First-principles data

Compound & Symmetry & System & Method & Remark & Result & expt. \\
\hline
V4Fe7RhSi4 & P-43m & - & DFT (PBEsol) & - & computed band gap 0.00 eV & - \\
Sc6TeO12 & R-3 & pressure: 12 GPa & GW (G₀W₀@PBE) & - & computed band gap 6.16 eV & - \\
MnPt2Co3 & C2/m & +0.75% uniaxial strain along [010] & r2SCAN meta-GGA & doubtful & volume 13.3 Å³ per atom & - \\
CsRb4CuSb2 & R-3m & sheared by +2.25% between the [0001] and [1-100] axes & vdW-DF-cx & - & computed smallest direct gap 1.253 eV & - \\
TaZrTi2O8 & P422 & - & DFT (PBEsol) & - & reflectance at 589 nm 19.07 %; refractive index at 589 nm 2.547; extinction coefficient at 589 nm 0.084; refractive index at 193 nm 2.604; extinction coefficient at 193 nm 1.784 & - \\
AgCu2Al4 & R-3m & pressure: 8 GPa & r2SCAN meta-GGA & - & lattice constant a 2.727 Å; lattice constant c 45.20 Å; density 5.867 g/cm³; mean distance to the nearest neighbour 2.595 Å; shortest distance from Ag to its first shell of neighbours 2.690 Å; longest distance from Ag to its first shell of neighbours 2.727 Å & - \\
PtNi & R-3m & ferromagnetic (0001) planes stacked antiferromagnetically & r2SCAN meta-GGA & - & net magnetic moment 0.00 μB per atom & Ni0.5Pt0.5 (alloy, Fm-3m): saturation moment per atom = 0.22 μB (average moment per atom) \\
K2CaPbBr6 & Fm-3m & - & DSH & - & computed band gap 5.90 eV & - \\